Computed values

| formula | space group | case | lab value | functional | remark | result |
|---|---|---|---|---|---|---|
| FeAl2Si | P63/mmc | - | - | r2SCAN-L | - | N(E) within ~0.2 eV of EF 0.329 states/eV per atom |
| LuSbO4 | Cmmm | - | - | GGA-PBEsol | doubtful | mean electronic dielectric constant ε∞ 4.494; long-wavelength index of refraction (isotropic average) 2.120 |
| marcasite-type RuAs2 | Pnnm | ε_[001] = +3%, uniaxial | unstrained RuAs2 (Pnnm): optical gap = 0.8 eV (powder, 295 K, approximate, diffuse reflectance) | MS2 | - | calculated VBM–CBM gap 0.44 eV |
| ZrCuIn | P63/mmc | same cell size and shape as ZrAuIn | - | r²SCAN | - | ρλ along the c-axis 33.61 10⁻¹⁶ Ω m² |
| BaSrRuCdO6 | Cm | - | - | HSE | - | volume per atom 13.8 Å³ per atom |
| Na2PdH6 | Fm-3m | ε_[001] = +3%, uniaxial | - | r2SCAN+D3(BJ) | - | volume per atom 10.4 Å³ per atom |
| Ca4NPSe | Cmcm | - | - | MACE-MPA-0 (machine-learned potential) | - | heat of formation -1.32 eV atom⁻¹ |
| Gd3GaO | Pm-3m | ε_[001] = -3.6%, uniaxial | - | HSE | not the ground state | net magnetic moment μ 4.52 μB/atom |
| ordered Ge0.25Si0.75 | R-3m | - | Ge0.25Si0.75 (diamond-type random alloy, Fd-3m): highest zone-centre phonon = 502 cm⁻¹ (film, 300 K, Raman scattering) | GGA-PBEsol | without LO-TO splitting | top zone-centre optical mode 491 1/cm |
| HfAuGa | F-43m | - | - | GGA-PBEsol | - | elastic constant C44 73.01 GPa; VRH Poisson's ratio 0.320; longitudinal acoustic velocity (polycrystalline average) 4.117 km s⁻¹; polycrystalline transverse sound velocity 2.116 km s⁻¹; Debye temperature from elastic wave velocities 260.9 K |
| Ga2AlN3 | I-4m2 | (110) biaxial strain, ε = -2.25% | - | GGA-PBEsol | - | energy difference ΔE with respect to the unstrained lattice 10.23 meV atom⁻¹; average in-plane stress (σxx + σyy)/2 (tensile > 0) -6.433 GPa |
| Ta2Ru6AlZn3 | I4mm | - | - | MACE-MPA-0 (machine-learned potential) | - | volume per atom 14.6 Å³ per atom |